DFT results

Mo$_{2}$O$_{3}$ (space group R-3c), temperature: 300; Boltzmann equation in the hybrid HSE06; mean frequency-normalised phonon linewidth at room temperature from HSE06 Boltzmann transport 2.24 %; relative weight of the Wigner coherence term in κ$_{lat}$ at room temperature (BTE with the HSE06 hybrid functional) 4.01 %
YScO2(O2) (space group Cm); r2SCAN; Debye average elastic wave velocity (v$_{m}$) 4.42 km/s; maximum speed of sound in any direction 8.76 km/s; minimum sound velocity over all directions 2.98 km/s; polycrystalline acoustic impedance 35.6 MRayl; minimum lattice thermal conductivity at room temperature (Cahill model) 1.31 W/(m K)
CaI$_{2}$ (space group P-3m1); rev-vdW-DF2; E$_{f}$ -1.67 eV atom⁻¹; vs experimental value: formation enthalpy -533 kJ/mol (298 K)
In$_{5}$Fe$_{2}$Hf$_{4}$ (space group P2/m); r2SCAN; net magnetization 0.16 μ_B/atom
ZnCd$_{2}$Se$_{3}$ (space group Imm2); r2SCAN; E$_{f}$ -0.78 eV atom⁻¹
NbW3 (space group Fm-3m); r2SCAN; rigidity modulus 127 GPa; modulus of elasticity 331 GPa
V$_{4}$Cu$_{2}$CaBa$_{4}$F$_{28}$ (space group C2); r2SCAN+U, with HSE06's ε∞; maximum phonon frequency ω$_{max}$ at Γ (with NAC) 712 1/cm
PtSeS (space group P3m1); r2SCAN+D4; calculated E$_{gap}$ 0.38 eV
CuVO(SeO3)2 (space group P21/c); r2SCAN+U; V/N 13.6 Å³/atom; vs experimental value: volume 13.36 Å³/atom (diffraction)
PtNiDy$_{2}$O$_{6}$ (space group P2$_{1}$/c), temperature: 300; Boltzmann equation in PET-OMat, on a structure that the potential relaxed and DFT didn't (remark: without scattering by spins); c-axis lattice thermal conductivity at room temperature from the Boltzmann transport equation with a machine-learned potential 3.06 W/(m K)
CdBa (space group Cmcm); r2SCAN+rVV10; density 5.31 g/cm³; energy above the convex hull of competing phases 36 meV per atom; atomization energy per atom 2.08 eV atom⁻¹; D(E$_{F}$) 0.82 per eV per atom
CuCa$_{4}$(001) slab (space group C2/m); r2SCAN; surface energy σ 0.45 J/m2
MgSrBaAs$_{2}$ (space group Cmc2$_{1}$); r2SCAN+rVV10; aa component of the lattice thermal conductivity tensor at room temperature (BTE with r2SCAN force constants) 3.27 W/(m K); lattice thermal conductivity along the b axis at room temperature (BTE, r2SCAN) 1.80 W/(m K); lattice thermal conductivity along [001] at room temperature obtained by solving the BTE with r2SCAN force constants 2.51 W/(m K); r2SCAN BTE mean free path Λ$_{50}$ at 50% thermal conductivity accumulation at room temperature 32.4 nm; isotopically pure average lattice thermal conductivity at room temperature (r2SCAN, BTE) 2.54 W/(m K); r2SCAN BTE 4ph share of heat-carrying phonon scattering at room temperature 4.6 %
Ca3(BO3)P (space group P63/mmc), (10-13) surface; r2SCAN+rVV10 (remark: may be polar); surface energy σ 1.15 J/m2
bonaccordite (Ni$_{2}$FeO$_{5}$B); r2SCAN+U; rigidity modulus 83 GPa; modulus of elasticity 218 GPa
ZrSiO4 (space group I41/amd); MPB, on r2SCAN with the gap of HSE06; min. wavelength for anomalous dispersion (negative β$_{2}$) in a waveguide 539 nm
ScTiRu2 (space group Fm-3m); r2SCAN, harmonic; lowest zone-center optical phonon frequency from r2SCAN (imaginary modes shown as negative) 193 1/cm; highest zone-centre mode frequency from r²SCAN, neglecting LO–TO splitting 285 1/cm; lowest phonon frequency at cell-doubling wave vectors from r2SCAN (negative values denote imaginary modes) 139 1/cm; softest unstable phonon frequency calculated with the r2SCAN functional (negative, or 0 if there is none) 0 1/cm; maximum phonon wavenumber at the r2SCAN level 346 1/cm; average phonon frequency ⟨ω⟩ calculated with r2SCAN 199 1/cm
Ta$_{3}$B$_{2}$ (space group P4/mbm); r2SCAN; density 14.92 g/cm³; energy above the convex hull of competing phases -32 meV per atom; atomization energy per atom 7.99 eV atom⁻¹; D(E$_{F}$) 0.24 per eV per atom; vs experimental value: density 15.01 g/cm³ (D5a, tetragonal)
cubic PbHfO3 (space group Pm-3m), carriers: holes; HSE06 with spin-orbit coupling where it matters, at 300 K; density of states effective mass of holes calculated with the HSE06 hybrid functional 1.14 m_0
Al$_{3}$Co$_{20}$B$_{6}$ (space group Fm-3m); r2SCAN; density 7.83 g/cm³; energy above the convex hull of competing phases 34 meV per atom; atomization energy per atom 5.11 eV atom⁻¹
SnTi$_{3}$Ca$_{4}$Si$_{4}$O$_{20}$ (space group P-1); r2SCAN; largest eigenvalue of κ$_{lat}$ (r2SCAN, phonon BTE, T = 300 K) 2.66 W/(m K)
ZrMo2Al4 (space group I4/mmm); r2SCAN; bulk modulus B$_{0}$ 158 GPa
PtSmGe (space group Pnma); r2SCAN; density 11.48 g/cm³; energy above the convex hull of competing phases 16 meV per atom; D(E$_{F}$) 0.46 per eV per atom
Ge$_{5}$Te$_{6}$(010) slab (space group C2/m); r2SCAN; surface energy σ 0.08 J/m2